Simulation summary

SevenNet-l3i5 (machine-learned potential) gives AlNbO$_{4}$ (P2$_{1}$, No. 4) a V/N of 10.2 A^3/atom. PET-OMat-S (machine-learned potential) gives ordered Hf$_{0.5}$Ti$_{0.5}$O$_{2}$ (Pmmm, No. 47) (-0.75% axial strain in the [010] direction) a V/N of 11.7 A^3/atom. PET-OMat-S (machine-learned potential) gives ordered Sc$_{0.5}$Al$_{0.5}$N (C2/m, No. 12) (-1% axial strain in the [001] direction) a V/N of 10.0 A^3/atom. LDA gives Ge$_{2}$SbGaTe$_{5}$ (P3m1, No. 156) a V/N of 26.3 A^3/atom. SevenNet-0 (machine-learned potential) predicts that PbSi$_{3}$C$_{4}$ (R3m, No. 160) has a V/N of 12.2 A^3/atom. In experiments on PdSi (Pnma), the volume is 14.51 Å³/atom (diffraction). PW91 gives PdSi (Pm$\bar{3}$m, No. 221) a V/N of 14.7 A^3/atom. WC gives In2GaAlN4 (P3m1) (at 3 GPa) a V/N of 12.9 A^3/atom. Measurements on Ni (Fm-3m) find a volume of 10.94 Å³/atom (293 K, diffraction). MACE-MPA-0 (machine-learned potential) predicts that Ni (Im-3m) has a V/N of 10.9 A^3/atom.